First-principles data

When Co2AlSi2 (space group P-3m1) is calculated with r2SCAN-L, the density of states within about 0.2 eV of the Fermi level is 0.301 states/eV per atom.

We ran HSEsol on NbPd2 (space group No. 139) and found that its density of states within about 0.2 eV of the Fermi level is 0.382 states/eV per atom and its mean Fermi velocity is 5.286 10⁵ m/s.

We ran DFT-r2SCAN on AlB3N4 (space group No. 215) (at 16 gigapascals) and found that its lowest optical phonon at the zone centre (negative if imaginary) is 477.6 cm⁻¹, its mean lattice thermal conductivity at 300 K is 199.4 W/(m K) and its mean lattice thermal conductivity at 300 K with a single isotope of each element is 212.5 W/(m K).

We ran DFT-PBEsol on PtCoZnGa (space group F-43m) (remark: not the ground state) and found that its lowest optical phonon at the zone centre (negative if imaginary) is 145.7 cm⁻¹.

We ran PET-OMat-S (machine-learned potential) on V4AlZn5 (space group No. 1) (remark: doubtful: the cells may differ in a second way, such as a distortion that only some of them made, so their differences needn't come from the stated change) and found that its highest zone-centre vibration of the computed cell is 308.0 cm⁻¹.

We ran DFT-r2SCAN on NbMo4 (space group No. 166) (fixed VMo4 cell) and found that its calculated band gap is 0.00 eV.

When In3AlAs3Bi (space group No. 160) is calculated with HISS, the calculated band gap is 0.00 eV.

When Pb3SnO6 (space group R-3) (+2% uniaxial strain along [11-20]) is calculated with DFT-r2SCAN, the lattice constant c is 14.14 Å, the density is 9.570 g/cm³, the mean distance to the nearest neighbour is 2.173 Å, the shortest distance from Sn to its first shell of neighbours is 2.068 Å, the longest distance from Sn to its first shell of neighbours is 2.078 Å and the mean transverse strain is -0.623 %.

We ran DFT-r2SCAN on HfPt5 (space group No. 65) and found that its volume is 15.9 Å³ per atom.

We ran DFT-r2SCAN on Tl2LiAgThO4 (space group No. 8) and found that its mean electron effective mass is 0.51 electron masses.

When HfZrCl4 (space group Pm) is calculated with BEEF-vdW, the energy of mixing from ZrCl2 and HfCl2 in the R3m structure is -0.325 meV/atom.

When HfTe (space group No. 187) (at 8 gigapascals) is calculated with DFT-r2SCAN, the volume is 21.9 Å³ per atom.

Experimentally, In0.5Ga0.5P (phase not stated) has a band gap of 1.8 eV. We ran HISS on ordered In0.5Ga0.5P (space group No. 8) and found that its calculated band gap is 2.12 eV.

We ran DFT-HSE06 on Y2Pt3RhAl2 (space group No. 156) and found that its calculated band gap is 0.00 eV.

When SnSe (tin selenide) (space group No. 139) (at 2 gigapascals) is calculated with r2SCAN+rVV10 (remark: without LO-TO splitting), the highest zone-center phonon frequency is 165 cm⁻¹.

We ran DFT-PBEsol on MoSiN2 (space group P3m1) and found that its bulk modulus is 276 GPa.

When NbNiCuIn (space group F-43m) is calculated with BLYP, the density of states within about 0.2 eV of the Fermi level is 0.630 states/eV per atom, the mean Fermi velocity is 3.280 10⁵ m/s, the shear modulus (Hill average) is 41.28 GPa, the Young's modulus (Hill average) is 113.4 GPa, the elastic constant C11 is 176.8 GPa and the elastic constant C12 is 135.1 GPa.

We ran HSE12s on Hf4Ga2CN (space group No. 164) and found that its calculated band gap is 0.00 eV.

We ran DFT-HSE06 on IrNi (space group No. 221) (remark: doubtful: a missing or small moment may come from starting with too little spin, or none) and found that its volume is 12.2 Å³ per atom.

When CrCdInF6 (space group No. 149) is calculated with DFT-r2SCAN, the largest spin moment on one atom is 2.561 μB.

When ordered MgSnP1.5As0.5 (space group No. 5) (+1.5% isotropic strain within the (001) plane) is calculated with DFT-r2SCAN, the energy relative to the unstrained cell is 3.499 meV/atom and the mean in-plane stress, positive in tension is 1.445 GPa.

We ran DFT (LDA) on In4Te3N (space group No. 221) and found that its density of states within about 0.4 eV of the Fermi level is 0.424 states/eV per atom.

We ran DFT-r2SCAN on TiSi3C4 (space group No. 156) (ε_[1-100] = +2.4%, uniaxial) and found that its energy relative to the unstrained cell is 7.619 meV/atom and its uniaxial stress, positive in tension is 9.300 GPa.

Experiment gives WS2 (P63/mmc) at ambient pressure a highest zone-centre phonon of 438.3 cm⁻¹ (powder, 300 K, infrared reflectance). We ran rev-vdW-DF2 on 3R-tungsten disulfide (at 1.5 gigapascals) (remark: without LO-TO splitting) and found that its highest zone-center phonon frequency is 428 cm⁻¹.